AlCu₅ (space group P6̄2m, #189) by r2SCAN meta-GGA → phonon-limited resistivity at 300 K along the most conductive direction (r2SCAN) 3.05 uOhm cm, ratio of the largest to the smallest principal resistivity calculated with r2SCAN 1.28, phonon-limited resistivity at 77 K from the Ziman formula (r2SCAN) 0.51 uOhm cm, temperature coefficient of resistivity (TCR) due to electron-phonon scattering at 300 K, calculated with r2SCAN 0.37 % per K, Drude scattering time τ at 300 K 21.1 fs, plasma energy ħω_p (r2SCAN) 8.05 eV
La₂BC₂ (space group I4/mmm, #139) by DFT (PBE) → E_form -0.3 eV/atom
Mg3CuHg5 (space group I4mm) by r2SCAN meta-GGA → V/N 20 Å^3/atom
Sn₂NaN₃ (space group Cmc2₁, #36) by HSE06 hybrid DFT → calculated Eg (direct) 1.89 eV
LaYO2Se (space group P3m1) by r²SCAN, of the electrons alone, at long wavelengths → index of refraction (n) 2.270, birefringence 0.024
La2SiCl2 (space group R-3m) by r²SCAN+D4 → V/N 31 Å^3/atom
WNbNaO₆ (space group R3, #146), start: r²SCAN by GW (G0W0@r²SCAN) → calculated band gap 4.0 eV
HfMoB2 (space group Amm2) by PBEsol with the coupling to phonons → Sommerfeld coefficient 1.39 mJ/(mol K²)
NaVO₄H₂ (space group Fdd2, #43) by r2SCAN meta-GGA → calculated Eg (direct) 3.89 eV
ordered Ga₀.₅Al₀.₅ (space group P4/nmm, #129) by DFT (PBEsol) → V/N 17 Å^3/atom
Ni₄Ti₂P₃ (space group Amm2, #38) by DFT (PBEsol) → volumetric mass density 6.69 g/cc, electronic density of states at the Fermi level N(EF) 0.48 per eV per atom
Ga₂ZnPt₂Si (space group P4̄m2, #115) by DFT (PBEsol) → E_form -0.5 eV/atom
Hf3ZrPb2C2 (space group P3m1) by r2SCAN meta-GGA → V/N 18 Å^3/atom
K₃OBr (space group C2/m, #12) by r2SCAN meta-GGA → E_form -1.5 eV/atom
hexagonal La₂O₂S by r²SCAN+rVV10 → E_form -3.5 eV/atom; vs experimental value: formation enthalpy = -1724 kJ/mol (powder, average of compiled experimental values)
Cu₂Sb (space group P4/nmm, #129) by r2SCAN meta-GGA → solar absorption efficiency of a flat surface 37 %, −ε1/ε2 at 555 nm 0.00, power reflection coefficient at 555 nm 52 %, light transmittance τv of a layer of thickness 10 nm under daylight illumination 23 %, polarised reflectance contrast ΔR at 555 nm 2 points, plasma frequency anisotropy ωp,mid/ωp,max along the principal axes 1
InGaS3 (space group R3m), orbitals: Ga In S by r²SCAN+rVV10 → energy of exfoliation 21.7 meV/Å², proportion of gallium s states at the top of the valence band of a free-standing single layer 0.0 %, proportion of gallium p states at the top of the valence band of a free-standing single layer 0.0 %, proportion of indium s states at the top of the valence band of a free-standing single layer 0.0 %, proportion of indium p states at the top of the valence band of a free-standing single layer 4 %, proportion of sulfur s states at the top of the valence band of a free-standing single layer 0.0 %
CsCl-type RbCl by r2SCAN meta-GGA → V/N 30 Å^3/atom; vs experimental value: RbCl (Fm-3m): volume = 35.60 Å³/atom (diffraction)
KGe₂I₅ (space group I4/mcm, #140) by HSE06 hybrid DFT → calculated band gap 1.7 eV
ZrSCl (space group Pmmn, #59) by DFT (PBEsol) → calculated band gap 0.0 eV
CuOsCaH₆ (space group R3m, #160) by r2SCAN meta-GGA → largest local moment 0.32 Bohr magnetons, spontaneous magnetization 0.14 T, abs(P(EF)) 100 %, magnetic energy difference ΔE = E_other − EFM (lowest-energy other order) 16 meV per magnetic atom
PdPt₂Si (space group Cmcm, #63) by a learned potential, which relaxed it where DFT didn't → volume V from ML-potential-only geometry optimization 14.09 Å^3/atom, formation energy after relaxation with a machine-learned potential only -0.528 eV/atom, energy above the hull after geometry optimization with a machine-learning force field alone 27 meV per atom
Rh₆Mg₅As₆ (space group Im3̄m, #229) by PBEsol, Reuss's bound at 300 K → BR (300 K, PBEsol) 114.7 GPa
K₃LuSi₂O₈H₂ (space group P1̄, #2) by r2SCAN meta-GGA → E_form -2.6 eV/atom
LaGeBO₅ stillwellite (space group P3₁, #144), temperature: 300, grain: 20 by Boltzmann equation in r²SCAN → κl,avg (300 K, phonon BTE, r2SCAN) 3.25 W m⁻¹ K⁻¹, κ_lat along the lowest-conductivity axis (T = 300 K, BTE, r²SCAN) 2.53 W m⁻¹ K⁻¹, max/min LTC anisotropy at 300 K (DFT-r2SCAN + BTE) 1.86, mean fractional phonon linewidth at T = 300 K from r²SCAN Boltzmann transport calculations 2.1 %, off-diagonal share of the lattice thermal conductivity at 300 K from r2SCAN Boltzmann transport 14 %, lattice thermal conductivity κL at 300 K with 20 nm grains (r2SCAN) 1.8 W m⁻¹ K⁻¹
MgSr₃Ge₂O₈ (space group P2₁/c, #14) by r2SCAN meta-GGA → calculated Eg (direct) 4.06 eV
GaAc₃N (space group Pm3̄m, #221) by r²SCAN+rVV10 → V/N 29 Å^3/atom
In₉Mo₂S₄ (space group P3̄m1, #164) by r²SCAN+rVV10 → E_form -0.4 eV/atom
MgNa₂F₄ (space group Cmmm, #65) by r2SCAN meta-GGA → E_form -3.3 eV/atom
PbPt2O4 (space group Pnma) by r2SCAN meta-GGA → E_form -0.7 eV/atom
Ba₂Si (space group Pnma, #62) by r²SCAN+rVV10 → effective mass of electrons 0.30 mₑ
CsAlAs2O7 (space group P21/c) by r²SCAN+rVV10 → net magnetic moment μ 0.0 μB/atom